{"formula": "monoclinic NaS2Sb", "sg": "C2/c, No. 15", "xc": "GGA-PBE", "formation energy [eV per atom]": -0.69}
{"formula": "monoclinic CuO", "sg": "C2/c", "xc": "optB88-vdW", "volume [Å³ per atom]": 11.1, "measured": "volume 9.85 Å³/atom (diffraction)"}
{"formula": "beta-FeSe", "sg": "P4/nmm", "xc": "vdW-DF2", "remark": "in its own antiferromagnetic order", "magnetic moment [μB per atom]": 0.00}
{"formula": "Ba2O7Si2Zn", "sg": "C2/c, No. 15", "xc": "RPBE", "theoretical least direct gap [eV]": 4.20}
{"formula": "V2GeC", "sg": "P63/mmc", "xc": "revPBE", "magnetic moment [μB per atom]": 0.00}
{"formula": "Ca3ZrSi2O9", "sg": "P21/c", "xc": "r²SCAN+D4", "lattice constant a [Å]": 7.358, "lattice constant b [Å]": 10.152, "lattice constant c [Å]": 10.398, "cell angle β [degrees]": 91.07}
{"formula": "STh", "sg": "Fm-3m, No. 225", "xc": "r²SCAN", "lattice constant a [Å]": 5.723, "measured": "a = 5.67 Å (NaCl type)"}
{"formula": "Ba2In2Se5", "sg": "Pbca, No. 61", "xc": "r²SCAN+D4", "formation energy [eV per atom]": -1.52}
{"formula": "rocksalt BrK", "xc": "SCAN", "bulk modulus [GPa]": 17, "measured": "bulk modulus 14.64 GPa (NaCl structure, ultrasonic)"}
{"formula": "A15 GeNb3", "sg": "Pm-3n, No. 223", "xc": "SCAN", "volume [Å³ per atom]": 16.9, "measured": "volume 17.25 Å³/atom (diffraction)"}
{"formula": "ThO2", "sg": "Fm-3m", "xc": "optB86b-vdW", "isotropic shear modulus [GPa]": 91.8, "isotropic Young's modulus [GPa]": 238, "isotropic Poisson's ratio": 0.299, "elastic constant C11 [GPa]": 360, "elastic constant C12 [GPa]": 116, "elastic constant C13 [GPa]": 116, "measured": "shear modulus 97.2 GPa (single crystal, 298 K), Young's modulus 240 GPa (typical, dense ceramic), Poisson's ratio 0.28 (303 K, density 9700 kg/m3), C11 367 GPa (cubic, single crystal, 298 K), C12 106 GPa (fluorite, single crystal)"}
{"formula": "CHf2Sn MAX phase", "sg": "P6_3/mmc, No. 194", "xc": "HSEsol", "bulk modulus [GPa]": 157, "measured": "bulk modulus 169 GPa (211 MAX phase, hexagonal, powder, 300 K, high-pressure energy-dispersive XRD in DAC)"}
{"formula": "MoBr3", "sg": "Pmmn", "xc": "HSE", "theoretical least direct gap [eV]": 3.02}
{"formula": "Fe5O12Y3", "sg": "Ia-3d, No. 230", "xc": "PBE+D3", "elastic constant C33 [GPa]": 241, "elastic constant C44 [GPa]": 66.8, "elastic constant C66 [GPa]": 66.8, "measured": "C44 76.6 GPa (garnet, 298 K)"}
{"formula": "inverse spinel Fe2NiO4", "sg": "Imma, No. 74", "xc": "optB88-vdW", "bulk modulus [GPa]": 179, "measured": "Fe2NiO4 (spinel, Fd-3m): bulk modulus 182 GPa"}
{"formula": "ThOS", "sg": "P4/nmm", "xc": "r²SCAN+rVV10", "formation energy [eV per atom]": -3.41}